Compound, Space group, System, Method, Result, experiment
ordered Ta₀.₅Nb₁.₅CoSi₂, C2, -, r2SCAN meta-GGA, lattice constant a 6.167 Å; lattice constant b 7.761 Å; lattice constant c 6.168 Å; density 8.200 g/cm³; mean distance to the nearest neighbour 2.400 Å; β of the conventional cell 108.8 °, -
TiPdGe, Pnma, -0.5% uniaxial strain along [001], r2SCAN meta-GGA, lattice constant a 6.407 Å; lattice constant b 3.854 Å; lattice constant c 7.517 Å; density 8.120 g/cm³; mean distance to the nearest neighbour 2.521 Å; shortest distance from Ti to its first shell of neighbours 2.658 Å, "TiPdGe (Pnma): a = 6.371, b = 3.857, c = 7.537 Å (X-ray diffraction, on the paper's own axes)"
ordered Ba₁.₅Ca₀.₅Ag₂SeTeF₂, I4mm, +2.4% isotropic strain within the (001) plane, HSE06 hybrid DFT, lattice constant a 6.352 Å; lattice constant c 18.52 Å; density 6.101 g/cm³; mean distance to the nearest neighbour 2.640 Å; shortest distance from Ag to its first shell of neighbours 2.778 Å; strain normal to the (001) plane -3.272 %, -
Pt₂Sn₂TaSe₁₀, P3̄m1, -0.8% [11̄00] uniaxial strain, r2SCAN+D3(BJ), lattice constant a 3.698 Å; lattice constant c 29.50 Å; density 7.560 g/cm³; mean distance to the nearest neighbour 2.598 Å; shortest distance from Sn to its first shell of neighbours 2.675 Å; longest distance from Sn to its first shell of neighbours 2.684 Å, -
Al₄V₅, I4/mmm, +1% isotropic strain within the (110) plane, r2SCAN meta-GGA, lattice constant a 8.680 Å; lattice constant c 3.410 Å; density 4.689 g/cm³; mean distance to the nearest neighbour 2.599 Å; shortest distance from V to its first shell of neighbours 2.571 Å; longest distance from V to its first shell of neighbours 2.975 Å, -
Cd₂BaP₂, P3̄m1, +1.5% isotropic strain within the (112̄0) plane, r2SCAN meta-GGA, lattice constant a 4.467 Å; lattice constant c 7.715 Å; density 5.346 g/cm³; mean distance to the nearest neighbour 2.795 Å; shortest distance from Cd to its first shell of neighbours 2.672 Å; longest distance from Cd to its first shell of neighbours 2.790 Å, "unstrained Cd2BaP2 (P-3m1): a = 4.402 Å (powder, Guinier X-ray diffraction)"
Sn₄AuK₃, Pmmn, P = 2 GPa, HSE06 hybrid DFT, lattice constant a 6.851 Å; lattice constant b 12.01 Å; lattice constant c 6.503 Å; density 4.899 g/cm³; mean distance to the nearest neighbour 2.989 Å; shortest distance from Sn to its first shell of neighbours 2.771 Å, -
Fe6SiGe, P4/mmm, spins ferromagnetic, GGA-PBEsol, lattice constant a 3.945 Å; lattice constant c 5.595 Å; density 8.309 g/cm³; mean distance to the nearest neighbour 2.410 Å, -
Ta5Nb3N6, C2/m, -, r2SCAN meta-GGA, lattice constant a 6.186 Å; lattice constant b 8.612 Å; lattice constant c 6.201 Å; density 12.74 g/cm³; mean distance to the nearest neighbour 2.162 Å; β of the conventional cell 90.12 °, -
Ta₂O₅, Pmmn, +0.5% [100] uniaxial strain, GGA-PBEsol, lattice constant a 3.864 Å; lattice constant b 12.98 Å; lattice constant c 3.865 Å; density 7.568 g/cm³; mean distance to the nearest neighbour 1.934 Å; shortest distance from Ta to its first shell of neighbours 1.903 Å, unstrained Ta2O5 (rhombic): density 8.2 g/cm³
CdSrH₄F₈, F222, -, HSE06 hybrid DFT, lattice constant a 5.604 Å; lattice constant b 10.38 Å; lattice constant c 11.13 Å; density 3.653 g/cm³; mean distance to the nearest neighbour 1.319 Å, -
Ru₄Sc₃Sb, R3̄m, -, r2SCAN meta-GGA, lattice constant a 4.527 Å; lattice constant c 22.02 Å; density 8.426 g/cm³; mean distance to the nearest neighbour 2.714 Å, -
Nb₂PtS₄Se₂, C2/m, +2.4% isotropic strain within the (010) plane, r2SCAN+D3(BJ), lattice constant a 12.46 Å; lattice constant b 3.289 Å; lattice constant c 10.18 Å; density 5.859 g/cm³; mean distance to the nearest neighbour 2.434 Å; shortest distance from S to its first shell of neighbours 2.335 Å, -
ordered V₃Al₀.₅Ga₀.₅, P4̄m2, -0.5% isotropic strain within the (001) plane, GGA-PBEsol, lattice constant a 4.746 Å; lattice constant c 9.425 Å; density 6.293 g/cm³; mean distance to the nearest neighbour 2.416 Å; shortest distance from V to its first shell of neighbours 2.317 Å; longest distance from V to its first shell of neighbours 2.922 Å, -
Cu₂YMg, P6₃/mmc, -, r2SCAN meta-GGA, lattice constant a 4.515 Å; lattice constant c 8.386 Å; density 5.389 g/cm³; mean distance to the nearest neighbour 2.739 Å; shortest distance from Mg to its first shell of neighbours 2.712 Å; longest distance from Mg to its first shell of neighbours 2.712 Å, -
BiSnAu, I4mm, -, r2SCAN+rVV10, lattice constant a 3.400 Å; lattice constant c 12.90 Å; density 11.69 g/cm³; mean distance to the nearest neighbour 3.000 Å; shortest distance from Au to another atom 2.928 Å, -
ordered ZrPtSe₂.₅Te₁.₅, Pm, -0.8% [100] uniaxial strain, r2SCAN+rVV10, lattice constant a 6.241 Å; lattice constant b 3.835 Å; lattice constant c 12.62 Å; density 7.434 g/cm³; mean distance to the nearest neighbour 2.607 Å; shortest distance from Se to its first shell of neighbours 2.540 Å, -
LiAgScAlSe4, C2, -, HSE06 hybrid DFT, lattice constant a 8.476 Å; lattice constant b 11.36 Å; lattice constant c 5.987 Å; density 4.094 g/cm³; mean distance to the nearest neighbour 2.473 Å, -
C₁₈H₄F₄N₄S₄, P1̄, P = 1 GPa, HSE06+D3, lattice constant a 4.227 Å; lattice constant b 6.456 Å; lattice constant c 15.06 Å; density 2.010 g/cm³; mean distance to the nearest neighbour 1.317 Å; shortest distance from H to its first shell of neighbours 1.079 Å, "C18H4F4N4S4 (P-1): a = 3.855, b = 6.64, c = 16.61 Å (single crystal, single-crystal X-ray diffraction, on the paper's own axes)"
Al₅Ni₂Ta, I4/mmm, -, r2SCAN meta-GGA, lattice constant a 3.939 Å; lattice constant c 14.16 Å; density 6.550 g/cm³; mean distance to the nearest neighbour 2.500 Å, -
HgLiCsF₆, P312, -, r2SCAN meta-GGA, lattice constant a 5.421 Å; lattice constant c 6.575 Å; density 4.509 g/cm³; mean distance to the nearest neighbour 2.128 Å, -
AuIrF₆, R3̄, -, GGA-PBEsol, lattice constant a 5.118 Å; lattice constant c 14.98 Å; density 7.376 g/cm³; mean distance to the nearest neighbour 1.972 Å, -
AgPt₂Mg₄, R3̄m, -, r2SCAN meta-GGA, lattice constant a 4.511 Å; lattice constant c 21.36 Å; density 7.876 g/cm³; mean distance to the nearest neighbour 2.678 Å; shortest distance from Mg to its first shell of neighbours 2.658 Å; longest distance from Mg to its first shell of neighbours 3.433 Å, -
Pb5SnSe6, P-3m1, +3% biaxial strain in the (11-20) plane, HSE06 hybrid DFT, lattice constant a 4.418 Å; lattice constant c 21.93 Å; density 7.487 g/cm³; mean distance to the nearest neighbour 3.080 Å; shortest distance from Sn to its first shell of neighbours 3.038 Å; longest distance from Sn to its first shell of neighbours 3.122 Å, -